Compound, Space group, Case, Theory, Remark, Result, measured
beryllium cadmium sulfide (BeCd3S4), I-42m, uniaxial [110] strain of -1%, HSE06, -, lattice parameter a 5.607 Å; unit cell dimension c 11.21 Å; mass density 4.472 g/cm^3; mean nearest-neighbor separation 2.283 Å; minimum first-shell distance around S 2.127 Å; longest S–neighbour distance in the first coordination sphere 2.133 Å, -
IrCoRhAl4 intermetallic, Amm2, -, r2SCAN, -, lattice parameter a 4.146 Å; b-axis lattice constant 5.696 Å; unit cell dimension c 8.359 Å; mass density 7.771 g/cm^3; mean nearest-neighbor separation 2.510 Å; minimum first-shell distance around Al 2.495 Å, -
magnesium molybdenum sulfide (MgMo5S8), F-43m, at the lattice parameters of MgMo5Se8, MACE-MPA-0 (machine-learned potential), -, arithmetic mean of the Voigt and Reuss shear moduli 14.66 GPa; Hill-averaged Young's modulus 38.09 GPa; elastic constant C11 49.13 GPa; elastic constant C12 22.79 GPa; elastic constant C44 15.75 GPa; polycrystalline Poisson's ratio ν (Hill average) 0.299, -
Mg2AlSi2, Immm, -, MACE-MPA-0 (machine-learned potential), -, arithmetic mean of the Voigt and Reuss shear moduli 17.44 GPa; Hill-averaged Young's modulus 47.50 GPa; polycrystalline Poisson's ratio ν (Hill average) 0.361; longitudinal wave velocity of the polycrystalline aggregate 5.828 km s⁻¹; polycrystalline transverse sound velocity 2.714 km s⁻¹; elastic Debye temperature θD 344.2 K, -
CGe6Si5, P3m1, uniaxial [0001] strain of -0.75%, SOGGA11-X, doubtful, computed lowest direct bandgap 0.947 eV, -
ZrB12, Fm-3m, -1.2% biaxial strain in the (111) plane, PBEsol, -, lowest zone-center optical phonon frequency (negative if imaginary) 178.6 cm⁻¹, -
HgS3Se2Zn4, Imm2, -, vdW-DF2, doubtful: it includes the strain energy of another functional's geometry, formation energy -0.65 eV atom⁻¹, -
YNiIn intermetallic, P-62m, +3% isotropic strain within the (10-10) plane, SevenNet-l3i5 (machine-learned potential), -, strain energy Es 9.092 meV per atom; average in-plane stress (tensile positive) 2.324 GPa, -
Cl3Si, R-3, at 0.5 GPa, HSE06+BSE, -, median ħω of optical transitions 9.209 eV, -
Ba2CuFO2, R-3m, -, r2SCAN, -, volume 21.5 Å³ per atom, -
La6GePb2, Amm2, -, SevenNet-0 (machine-learned potential), doubtful, compression modulus 45 GPa, -
lithium niobate, R3m, -, r²SCAN+D3(BJ)-ATM, -, volume 12.3 Å³ per atom, "LiNbO3 (R3c): volume 10.62 Å³/atom (300 K, diffraction)"
BLiMgN2, I-4m2, -, AM05+U, -, volume 12.7 Å³ per atom, -
HgS2Te3Zn4, R3m, -0.5% isotropic strain within the (0001) plane, r2SCAN, -, computed band-gap energy 0.00 eV, -
scandium magnesium germanide (Sc2Mg3Ge), Pm, -, PBEsol, doubtful: it relaxed to a cell whose proportions differ from the given one's by over 8%, formation energy -0.18 eV atom⁻¹, -
Fe3Co2, P-3m1, -, PBEsol, -, formation energy 0.31 eV atom⁻¹, -